{"compound": "cubic GaN", "system": "8 GPa", "method": "HSE", "average volume per atom [Å3/atom]": 10.9, "measured": "GaN (P63mc) at ambient pressure: volume = 11.52 Å³/atom (diffraction)"}
{"compound": "Al3 Ga4 N7", "space_group": "No. 160", "method": "HISS", "average volume per atom [Å3/atom]": 8.7}
{"compound": "Ca2SnSeS2", "space_group": "C2", "method": "LDA", "average volume per atom [Å3/atom]": 23.3}
{"compound": "Cl6 Cs2 Cu1 In1", "space_group": "No. 225", "method": "r²SCAN", "average volume per atom [Å3/atom]": 26.7}
{"compound": "2H-WSe2", "system": "(0001) plane strained biaxially by +1.5%", "method": "optB88-vdW", "average volume per atom [Å3/atom]": 22.0, "measured": "unstrained WSe2 (P63/mmc): volume = 20.15 Å³/atom (diffraction)"}
{"compound": "NbVTa2", "space_group": "Fm-3m", "method": "r²SCAN", "average volume per atom [Å3/atom]": 16.9}
{"compound": "TiMoPt6", "space_group": "P4/mmm", "method": "r²SCAN", "average volume per atom [Å3/atom]": 15.3}
{"compound": "C1 Si1", "space_group": "No. 8", "system": "3 GPa", "method": "GFN1-xTB (tight binding)", "average volume per atom [Å3/atom]": 11.0, "measured": "C1 Si1 (R3m) at ambient pressure: volume = 10.36 Å³/atom (diffraction)"}